Calculated properties

Nb<sub>5</sub>CN<sub>4</sub> [R-3m, rhombohedral] was studied in SevenNet-0 (machine-learned potential), where its lowest zone-centre optic mode frequency (negative when imaginary) equals 50.63 cm-1.

CrFe<sub>2</sub>Ru [P4mm, tetragonal] was studied in DFT-r2SCAN (remark: not the ground state), where its mean density of states in a window of roughly ±0.2 eV centred on E<sub>F</sub> equals 0.773 states/eV per atom, its average v<sub>F</sub> equals 2.479 10⁵ m/s, its spin polarisation in the vicinity of the Fermi level equals 26.95 % and its max. atomic spin moment m<sub>s</sub> equals 2.925 μ_B.

Within DFT-PBEsol, LiZn<sub>2</sub>GaS<sub>4</sub> [I-42m, tetragonal] (biaxially strained by -0.8% in the (100) plane) is found to have a total energy per atom referenced to zero strain of 0.783 meV atom⁻¹ and an average in-plane stress (tensile positive) of -0.640 GPa.

Zr2GeC MAX phase [P63/mmc] (+2.25% biaxial strain in the (0001) plane, other dimensions held) was studied in DFT-PBEsol, where its mean density of states in a window of roughly ±0.2 eV centred on E<sub>F</sub> equals 0.374 states/eV per atom, its total energy per atom referenced to zero strain equals 17.18 meV atom⁻¹ and its average in-plane stress (tensile positive) equals 7.234 GPa.

PtVMoS<sub>6</sub> [Cm, monoclinic] was studied in r2SCAN+rVV10, where its smallest first-neighbour distance of sulfur equals 2.315 Å and its longest S bond length in the first coordination shell equals 2.516 Å.

Ag7Cu [I4/mmm] was studied in rev-vdW-DF2 (remark: doubtful: it includes the strain energy of another functional's geometry), where its formation energy equals 0.04 eV/atom.

Within DFT-PBEsol, Rb2LiAgBr2Cl2 [Pmm2] is found to have a hole eff. mass (directional harmonic avg.) of 1.016 m₀ and a 50th-percentile optical transition energy of 8.466 eV.

Within BEEF-vdW, Co4Pd3Ni3 [P3m1] (-1% uniaxial strain along [11-20]) is found to have a mean density of states in a window of roughly ±0.2 eV centred on E<sub>F</sub> of 1.150 states/eV per atom, a spin polarisation in the vicinity of the Fermi level of -70.62 % and a max. atomic spin moment m<sub>s</sub> of 1.846 μ_B.

Ru3Co3Ni [I4mm] was studied in MACE-MPA-0 (machine-learned potential), where its bulk elastic modulus equals 231 GPa.

Ti<sub>3</sub>Rh<sub>2</sub>Cu<sub>2</sub>Al [Pmm2, orthorhombic] was studied in DFT-HSE06, where its theoretical bandgap energy equals 0.00 eV.

PbMgSn<sub>3</sub>Se<sub>2</sub>Te<sub>3</sub> [Amm2, orthorhombic] (biaxially strained by -1% in the (001) plane) was studied in DFT-r2SCAN, where its average in-plane stress (tensile positive) equals -1.323 GPa.

TiReSTe3 [P3m1] was studied in rVV10, where its mean density of states in a window of roughly ±0.2 eV centred on E<sub>F</sub> equals 0.676 states/eV per atom.

MnHgF<sub>2</sub> [C2/m, monoclinic] (biaxially strained by +2% in the (001) plane) was studied in DFT-r2SCAN, where its max. atomic spin moment m<sub>s</sub> equals 4.615 μ_B.

C<sub>7</sub>H<sub>10</sub>Se<sub>5</sub> [P1, triclinic] was studied in rVV10, where its hole eff. mass (directional harmonic avg.) equals 1.747 m₀.

Zr4InBi [Cmmm] (+3% biaxial strain in the (100) plane) was studied in DFT-PBEsol, where its mean density of states in a window of roughly ±0.2 eV centred on E<sub>F</sub> equals 0.759 states/eV per atom, its total energy per atom referenced to zero strain equals 21.04 meV atom⁻¹ and its average in-plane stress (tensile positive) equals 4.779 GPa.

Cd<sub>3</sub>GeTe<sub>4</sub> [Pm-3m, cubic] was studied in PET-OMat-S (machine-learned potential), where its lowest zone-centre optic mode frequency (negative when imaginary) equals -96.68 cm-1.

Within DFT-PBEsol, Hf<sub>4</sub>C<sub>3</sub>N [Cmmm, orthorhombic] is found to have a mean density of states in a window of roughly ±0.2 eV centred on E<sub>F</sub> of 0.167 states/eV per atom, a shear modulus (VRH average) of 207.0 GPa, a Young's modulus (Voigt–Reuss–Hill average) of 492.8 GPa, a ν<sub>VRH</sub> of 0.190, a polycrystalline longitudinal elastic wave velocity v<sub>l</sub> of 6.399 km/s and a polycrystalline shear wave velocity of 3.958 km/s.

TiNb<sub>3</sub>CN<sub>3</sub> [R3m, rhombohedral] ((10-10)-plane biaxial strain: -4.5%, cell clamped out of plane) was studied in MVS, where its theoretical bandgap energy equals 0.00 eV.

Fe<sub>3</sub>Pt<sub>4</sub>In [Pmmm, orthorhombic] (with the lattice vectors of Fe<sub>3</sub>Pt<sub>4</sub>Al) was studied in DFT-r2SCAN, where its theoretical bandgap energy equals 0.00 eV.

Within DFT-r2SCAN, V5Zn2Al [I4/mmm] (remark: doubtful: the cell is unstable against strain in DFT) is found to have a stiffness matrix element C11 of 179.5 GPa, a stiffness matrix element C12 of 200.5 GPa, a stiffness matrix element C13 of 107.0 GPa, a stiffness matrix element C33 of 281.0 GPa and a stiffness matrix element C44 of 99.09 GPa.

Within vdW-DF, VSn [P6/mmm, hexagonal] (biaxially strained by +1% in the (10-10) plane) is found to have a theoretical bandgap energy of 0.00 eV.

Within PET-OMAD-S (machine-learned potential), PtPdAgIn [Pmmm, orthorhombic] is found to have a shear modulus (VRH average) of 53.83 GPa, a Young's modulus (Voigt–Reuss–Hill average) of 144.9 GPa, a ν<sub>VRH</sub> of 0.346, a polycrystalline longitudinal elastic wave velocity v<sub>l</sub> of 4.130 km/s, a polycrystalline shear wave velocity of 2.003 km/s and an elastic Debye temperature θ<sub>D</sub> of 264.8 K.

Within MACE-MPA-0 (machine-learned potential), V<sub>2</sub>WMn<sub>2</sub> [R-3m, rhombohedral] is found to have a shear modulus (VRH average) of 89.01 GPa, a Young's modulus (Voigt–Reuss–Hill average) of 234.8 GPa, a stiffness matrix element C11 of 338.3 GPa, a stiffness matrix element C12 of 155.2 GPa, a stiffness matrix element C13 of 157.9 GPa and a stiffness matrix element C33 of 330.9 GPa.

CuPt-ordered InGaSb2 [R3m] was studied in PBEsol+D3 (remark: doubtful: it includes the strain energy of another functional's geometry), where its energy relative to the R-3m phase equals -87.09 meV atom⁻¹.

Within PET-MAD-S 1.6 (machine-learned potential), KBrCl<sub>6</sub> [C2/m, monoclinic] is found to have an average volume per atom of 31.6 Å^3/atom.

Within DFT-HSE06, CoNi<sub>4</sub>Ag<sub>3</sub> [Cmmm, orthorhombic] is found to have a mean density of states in a window of roughly ±0.2 eV centred on E<sub>F</sub> of 0.306 states/eV per atom, a spin polarisation in the vicinity of the Fermi level of -4.20 % and a max. atomic spin moment m<sub>s</sub> of 2.056 μ_B.

Rh<sub>8</sub>Co [I4/mmm, tetragonal] (2 GPa) was studied in DFT-PBEsol, where its total magnetic moment per atom equals 0.16 μ_B/atom.

Within DFT-r2SCAN, SnZn<sub>4</sub>Se<sub>5</sub> [I4/mmm, tetragonal] (5 GPa) is found to have a mean density of states in a window of roughly ±0.2 eV centred on E<sub>F</sub> of 0.180 states/eV per atom.

Within DFT-r2SCAN, Hg<sub>3</sub>Cd<sub>3</sub>SSe<sub>5</sub> [P3m1, trigonal] (remark: doubtful: the gap is so narrow that the bands may be crossed or inverted) is found to have a theoretical bandgap energy of 0.05 eV.

AgIn<sub>5</sub> [I4/mcm, tetragonal] (2 GPa) was studied in DFT-PBEsol, where its average volume per atom equals 23.4 Å^3/atom.

Measurements on NbCd3 (Pm-3m) find a volume of 18.72 Å³/atom (diffraction). NbCd<sub>3</sub> [Pm-3m, cubic] was studied in LAK, where its average volume per atom equals 21.1 Å^3/atom.

Within DFT-PBEsol, MoCo<sub>3</sub>SiGe<sub>3</sub> [P1, triclinic] (7.5 GPa) is found to have an average volume per atom of 12.3 Å^3/atom.